crystal & space group & system & functional & remark & result & experiment \\
\hline
rock salt HfB & - & - & PBE+SOC & - & cell volume per atom 14.1 Å^3/atom & - \\
In & I4/mmm & - & DFT (PBE) & - & cell volume per atom 27.5 Å^3/atom & volume = 25.49 Å³/atom (diffraction) \\
Ag3LaB2 & P6/mmm, hexagonal & - & DFT (PBEsol) & - & density of states N(E) averaged over approximately E_F ± 0.2 eV 0.469 states/eV per atom; G_Hill 55.86 GPa; isotropic Young's modulus in the Voigt–Reuss–Hill (VRH) scheme 146.5 GPa; C11 193.8 GPa; C12 89.18 GPa; C13 106.5 GPa & - \\
CuBa2O2Cl & R-3m, rhombohedral & uniaxial strain ∥ [0001]: +1.5% & AM05 & without LO-TO splitting & highest phonon wavenumber at q = 0 (without LO–TO splitting) 636 cm-1 & - \\
ZrSiC2 & P3m1, trigonal & uniaxial strain ∥ [11-20]: -1.2% & DFT (PBEsol) & - & bulk elastic modulus 168 GPa & - \\
antifluorite Rb2Te & - & - & DFT (PBE) & - & cell volume per atom 53.0 Å^3/atom & - \\
YGaN2 & P-4m2, tetragonal & - & DFT (PBEsol) & - & C13 119.7 GPa; C33 171.6 GPa; C44 27.05 GPa; Voigt-Reuss-Hill Poisson ratio ν_VRH 0.390; longitudinal wave velocity of the polycrystalline aggregate 5.817 km s⁻¹; shear sound speed (polycrystalline) 2.474 km s⁻¹ & - \\
HfSiS & P4/nmm, tetragonal & - & DFT (PBEsol) & - & G_Hill 102.5 GPa; isotropic Young's modulus in the Voigt–Reuss–Hill (VRH) scheme 250.1 GPa; C11 274.9 GPa; C12 91.11 GPa; C13 86.85 GPa; C33 261.5 GPa & - \\